DFT results

Within r²SCAN+SOC, the titanium molybdenum germanide TiMoGe4 (space group F222) is found to have a volume of 16 Å³/atom.

InGa2P2Sb (space group Imm2) (-1.5% uniaxial strain along [010]) was studied in DFT-PBEsol, where its computed band gap equals 0.1 eV.

Within DFT-PBEsol, the potassium indium telluride KInTe2 (space group I-4m2) is found to have a computed smallest direct gap of 0.796 eV.

intermetallic FePt2Ni (space group P4/mmm) (+0.5% biaxial strain parallel to (001)) was studied in DFT (r2SCAN), where its strain normal to the (001) plane equals -0.588 %.

the scandium cobalt boride ScCo2B2 (space group Fddd) was studied in DFT (r2SCAN), where its volume equals 11 Å³/atom.

HfSi3C4 (space group P-4m2) was studied in GFN1-xTB (tight binding), where its volume equals 12 Å³/atom.

YSc2AlN4 (space group Cmmm) was studied in rSCAN, where its hole mass (harmonic mean over directions) equals 0.384 m_e.

Na3TeF (space group Pm-3m) (at 2 GPa) was studied in DFT (r2SCAN), where its lattice constant a equals 4.585 Å, its density equals 3.715 g/cm³, its mean distance to the nearest neighbour equals 2.482 Å, its shortest distance from Te to its first shell of neighbours equals 3.242 Å, its longest distance from Te to its first shell of neighbours equals 3.242 Å and its change in volume equals -5.235 %. As measured, Na3TeF (Pm-3m) at ambient pressure has a = 4.703 Å (powder, X-ray diffraction).